compound; space group; system; functional; remark; magnetic moment per atom [μB per atom]; experiment
CrZnCdO4; P4322; -; PBE+U; -; 0.29; -
PtFe2Mn; P-6m2; -; WC; doubtful; 0.53; -
Pb2Fe; P42/mnm; -; DFT (PBE); -; 0.45; -
DyFeNi4; P-6m2; -; DFT (PBE); -; 1.45; DyFeNi4 (P6/mmm): saturation moment per atom = 0.773 μB
NaCrF4; P21/c; -; DFT (r2SCAN); -; 0.00; -
Pb2CdFeO4; Pmmm; -; DFT (r2SCAN); -; 0.45; -
FeCrP2O8; P21/m; -; DFT (r2SCAN); -; 0.17; -
Ru2SrPbO6; Fm-3m; -; BLYP; -; 0.34; -
DyAl2; Fd-3m; -; DFT (r2SCAN); -; 1.64; saturation moment per atom = 3.21 μB (C15)
Na2Mn2AsBi; P4mm; -; DFT (PBEsol); -; 1.26; -
1T-ferrous chloride; -; -1% biaxial strain in the (0001) plane; rev-vdW-DF2; -; 1.33; unstrained FeCl2 (R-3m): saturation moment per atom = 1.467 μB (single crystal, in a saturating field, 4.2 K, saturation magnetisation above the metamagnetic transition)
Fe4Se3Te; Pmm2; +1% biaxial strain in the (001) plane; DFT (PBEsol); doubtful; 0.89; -
bismuth ferrite (BiFeO3); Pm-3m; -; DFT (PBEsol); -; 0.56; BiFeO3 (perovskite): saturation moment per atom = 0.01 μB (in a saturating field, 5 K, weak ferromagnetism of canted antiferromagnet, epitaxial film, SQUID magnetometry)
CoCdCl4; C2/m; +1.2% biaxial strain in the (100) plane; rev-vdW-DF2; -; 0.50; -
VCuOTe; P4/nmm; -; PBE+U; -; 0.53; -
SnMn2CdO6; R3; -; DFT (PBE); -; 0.80; -
GaCo2Hf2; P4/mbm; -; DFT (PBE); -; 0.00; -
TiFe2BaO6; R3; +2% uniaxial strain along [0001]; DFT (PBEsol); -; 0.00; -
MnCrSe2; P-3m1; at 5 GPa; DFT-LDA; not the ground state; 1.75; -
La4CoO7; C2/m; -; DFT (r2SCAN); -; 0.00; -
Fe7W; Im-3m; -; DFT (PBEsol); -; 1.72; -
OsFeSr2O6; P4/mmm; -; DFT-LDA; -; 0.48; -
iron(II) fluoride (FeF2); P42/mnm; -; PBE+U; -; 0.00; "FeF2 (amorphous): saturation moment per atom = 1.3 μB (film, approximate; saturated at high field, below 21 K, magnetization)"
Mn3Na2K2O6; P-1; -; PBE+U; -; 0.00; -